DFT results

- Rb2MgCl2Br2 [I4/mmm]: DFT-r2SCAN CBM effective mass 0.38 m0
- beryllium sulphide (BeS) [P-3m1]: PBEsol on HSE06 bands with spin–orbit coupling μ_h (300 K, directional average) 43.32 cm²/Vs, basal-plane hole mobility at 300 K 14.24 cm²/Vs, μ_h (∥ c, 300 K) 101.5 cm²/Vs
- Zr2Mo3Ir [R-3m]: mBEEF ΔH_f -0.36 eV atom⁻¹
- copper germanium sulfide (Cu2GeS3) [Imm2], uniaxial [001] strain of +2.4%: DFT-PBEsol calculated band-gap energy 0.00 eV; vs expt.: unstrained Cu2GeS3 (Cc): band gap 1.59 eV (exciton photoluminescence)
- fluorine (F) [C2/m], at 1.5 GPa: DFT (LDA) calculated band-gap energy 2.19 eV
- YZnBC [P4/nmm]: DFT-r2SCAN average volume per atom 13.2 Å³/atom
- SrMg2N2 [P-3m1], +2% biaxial strain in the (0001) plane, other dimensions held: DFT-r2SCAN average distance from each atom to its closest neighbor 2.315 angstrom, shortest N nearest-neighbour distance 2.199 angstrom, d_max from N to its first coordination shell 2.206 angstrom
- NaK4NBr2 [R-3m]: vdW-DF-C09 (remark: doubtful: it includes the strain energy of another functional's geometry) ΔH_f -0.86 eV atom⁻¹
- Hf2CuGa [Fm-3m]: DFT (LDA) average volume per atom 16.5 Å³/atom
- Fr2WOCl5 [I4mm]: DFT-HSE06 softest optical mode frequency at q = 0 (negative if unstable) 21.04 cm^-1
- TiIrCdAl [F-43m]: rVV10 (remark: doubtful: the gap is so narrow that the bands may be inverted) directionally averaged hole effective mass (harmonic mean) 0.720 m0
- RuPdInGa [Pmmm]: PET-OMAD-S (machine-learned potential) softest optical mode frequency at q = 0 (negative if unstable) 98.17 cm^-1
- Sc4CSe3 [Cmmm]: DFT-r2SCAN λ 0.326, electronic mean free path ℓ at 300 K 6.245 nm
- Co3Ni [Pm-3m], at 3 GPa: DFT (LDA) (remark: without LO-TO splitting) ω_max(Γ) 279 cm^-1
- SrAgAsO4 [Cmcm]: DFT-PBEsol bulk modulus K 86 GPa
- ordered TiIn0.5Ga0.5 [P4/mmm]: WC DOS near E_F (about ±0.2 eV) 0.747 states/eV per atom, mean Fermi velocity ⟨v_F⟩ 3.301 10⁵ m/s
- Sn2Sb2Te2Se3 [Cm]: MACE-MPA-0 (machine-learned potential) largest normal-mode wavenumber at the simulation cell's Brillouin-zone center 168.1 cm^-1
- LiHfPtAl [F-43m]: DFT-HSE06 calculated band-gap energy 1.85 eV
- Cs2SeCl4Br2 [I4/mmm], -3% isotropic strain within the (001) plane: DFT-HSE06 calculated minimum vertical band gap 3.212 eV
- V2SiGe [P21]: DFT-PBEsol polycrystalline longitudinal sound velocity 6.938 km s⁻¹, polycrystalline transverse sound velocity 3.790 km s⁻¹, Θ_D (elastic) 529.2 K
- Ti3Zn2Ga [P4/mmm]: SevenNet-0 (machine-learned potential) ΔH_f -0.36 eV atom⁻¹
- ordered Ga0.2Al0.8As [I-4m2]: GFN1-xTB (tight binding) average volume per atom 22.1 Å³/atom
- Cs2Rb2CdP2 [R-3m]: optB88-vdW average volume per atom 41.9 Å³/atom
- CaMnS2O8 [C2/m]: r²SCAN0 average volume per atom 12.8 Å³/atom
- Rb2SCl6 [Fm-3m], +0.5% uniaxial strain along [111]: DFT-r2SCAN average volume per atom 27.5 Å³/atom
- Ta2Au [Fmmm], fixed Ta2Pd cell: DFT (LDA) DOS near E_F (about ±0.2 eV) 0.619 states/eV per atom, mean Fermi velocity ⟨v_F⟩ 5.152 10⁵ m/s
- α-tungstic oxide [P4/ncc]: DFT-r2SCAN ΔH_f -2.31 eV atom⁻¹; vs expt.: WO3 (yellow, P21/c): formation enthalpy -840 kJ/mol (298 K)
- cobalt monosilicide (CoSi) [Pnma]: SevenNet-l3i5 (machine-learned potential) softest optical mode frequency at q = 0 (negative if unstable) 141.3 cm^-1
- ordered Ge0.5Sn0.5Te0.5Se0.5 [Cm]: vdW-DF-cx directionally averaged hole effective mass (harmonic mean) 0.171 m0
- α-strontium metasilicate [C2/c]: G0W0+BSE refractive index at 589 nm including excitonic effects 1.682; vs expt.: refractive index 1.637 (at 589 nm, greatest principal value)
- B2AsSb [R3m]: evGW0@r²SCAN calculated band-gap energy 1.25 eV
- Ti6O [P-31m]: DFT-r2SCAN average volume per atom 15.2 Å³/atom; vs expt.: volume 15.43 Å³/atom (diffraction)